Simulation summary

According to rev-vdW-DF2, GaB5N3Sb3 (P3m1) (at 4.5 GPa) has an average DOS within approximately ±0.4 eV of the Fermi level of 0.230 states/eV per atom. At the GW (G₀W₀@PBE) level, ordered Al0.75Ga0.25Sb (No. 215) shows a computed electronic band gap of 0.92 eV. According to GGA-PBEsol, PbLi8O6 (No. 148) (sheared by +6.75% between the [1-100] and [0001] axes) has a total (electronic + ionic) dielectric constant of 12.3. According to r²SCAN+D3(BJ), Ba2N (No. 166) (remark: doubtful) has a formation energy from the elements of -0.66 eV per atom. According to r²SCAN, CuNi (No. 221) (remark: doubtful: it includes the strain energy of another functional's geometry) has a ΔE (vs. P4/mmm phase) of 33.39 meV per atom. At the GGA-PBEsol level, InGaAlP3 (P3m1) shows a softest optical mode frequency at q = 0 (negative if unstable) of 59.16 cm⁻¹. According to GFN1-xTB (tight binding), ordered In0.4Ga0.2Al0.4P (No. 8) (-1% equibiaxial strain in (010)) has an E_strain of 1.903 meV per atom and a direction-averaged in-plane stress σ_ip (positive for tension) of -1.319 GPa. At the GGA-PBE level, Cr2Mo2CN3 (No. 156) (+1.5% equibiaxial strain in (10-10)) (remark: doubtful) shows a lattice constant c of 11.00 Å, a mass density of 7.702 g/cm³, a mean NN distance of 2.091 Å, a minimum distance from C to its nearest neighbors of 2.053 Å, a longest C bond length in the first coordination shell of 2.192 Å and an out-of-plane strain normal to (10-10) of -0.827 %. According to DFT-LDA, Te-I (uniaxial strain ∥ [1-100]: -1%) has an E_strain of 0.342 meV per atom and a uniaxial stress (+ tensile, − compressive) of -0.356 GPa. At the DFT-LDA level, Sn2Si4C5Ge (Pm) (+1.2% uniaxial strain along [100]) shows an average DOS within approximately ±0.4 eV of the Fermi level of 0.098 states/eV per atom. Experiment gives GaS (P63/mmc) a smallest direct gap of 2.92 eV (modulated reflectance at room temperature). According to DFT-LDA, GaS (No. 160) has a computed minimum direct band gap of 1.288 eV. According to GGA-PBE, B4N3P (No. 8) has a formation energy from the elements of -0.57 eV per atom. At the GGA-PBE level, Lu4O3S3 (No. 8) shows a lattice parameter along the a axis of 17.08 Å, a b-axis length of 3.679 Å, a lattice constant c of 7.014 Å, a mass density of 6.822 g/cm³, a mean NN distance of 2.248 Å and a β angle of the conventional unit cell of 111.2 deg. At the GGA-PBEsol level, Gd2AlGaO6 (Cm) shows a magnetic moment of 1.40 μ_B/atom. When CsI (Pm-3m) is measured, the band gap is 6.2 eV. According to HSE06@PBE, CsCl-type CsI (Pm-3m) has a computed electronic band gap of 4.68 eV. According to SevenNet-l3i5+D3(BJ) (machine-learned potential), Cu2ZnSnS3Se (P1) (P1 order with 50% unlike pairs) has a volume of 20.3 Å3/atom. According to MACE-MPA-0 (machine-learned potential), PbHfSrBaO6 (No. 216) (remark: without LO-TO splitting) has a highest phonon wavenumber at q = 0 (without LO–TO splitting) of 748 cm⁻¹. According to GGA-PBEsol, HfAl2CaO6 (No. 155) has a hole effective mass (harmonic mean over directions) of 0.909 mₑ. At the GGA-PBE level, InNiCo (No. 156) shows a magnetic moment of 0.38 μ_B/atom. At the GGA-PBEsol level, NiTaSi2 (No. 139) (at 5 GPa) shows a lattice parameter along the a axis of 3.604 Å, a lattice constant c of 7.975 Å, a mass density of 9.482 g/cm³, a mean NN distance of 2.549 Å, a minimum distance from Si to its nearest neighbors of 2.549 Å and a longest Si bond length in the first coordination shell of 2.688 Å. In experiments on YZn3 (Pnma) at ambient pressure, the volume is 18.62 Å³/atom (diffraction). At the r²SCAN level, YZn3 (Fm-3m) (at 3 GPa) shows a volume of 17.0 Å3/atom. At the GGA-PBE level, TiSiC2 (No. 115) shows a mass density of 3.493 g/cm³, a mean NN distance of 1.950 Å, a lattice parameter along the a axis of 3.200 Å, a lattice constant c of 4.640 Å and a ⟨d⟩ from the Ti site to its 4 NNs of 2.034 Å. According to HSE, a 2D sheet of ordered TlGaS0.5Se1.5 (remark: doubtful) has an IP of 6.85 eV. At the GGA-PBE level, Zn2MgSe3 (No. 156) shows an elastic stiffness c13 of 33.99 GPa, an elastic stiffness c33 of 93.07 GPa and an elastic stiffness c44 of 17.83 GPa.